We ran PET-OMat-S (machine-learned potential) on VMnCoSi in F-43m and found that its volume is 11 Å³/atom.

We ran PET-OMAD-S (machine-learned potential) on dilithium cyanamide in I4/mmm, No. 139 and found that its volume is 12 Å³/atom. In experiments on it, the volume is 11.78 Å³/atom (diffraction).

When SrTaIr in P4/nmm, No. 129 is calculated with DFT-r2SCAN, the volume is 26 Å³/atom.

When Mg2PdAu6 in C2/m is calculated with PET-OMat-S (machine-learned potential), the volume is 17 Å³/atom.

When LiTiAlGa in Pmm2 is calculated with HISS, the volume is 15 Å³/atom.

When Zr5TiNbBi in Amm2, No. 38 is calculated with DFT-PBEsol, the volume is 21 Å³/atom.

We ran DFT-r2SCAN on ordered Ga0.25Al0.75P0.75As0.25 in P3m1, No. 156 and found that its volume is 21 Å³/atom.

We ran DFT-HSE06 on ordered K1.75Na0.25O in Imm2, No. 44 and found that its volume is 25 Å³/atom.

When AgBSe2 in I-42d, No. 122 is calculated with DFT-r2SCAN, the volume is 19 Å³/atom.

When TiIn in Pmma, No. 51 is calculated with PET-OMat-S (machine-learned potential), the volume is 19 Å³/atom.

When WP4 in C2/c, No. 15 is calculated with PET-MAD-S 1.6 (machine-learned potential), the volume is 16 Å³/atom.

We ran DFT-PBEsol on TiPt3Ag2 in P2/m, No. 10 and found that its volume is 15 Å³/atom.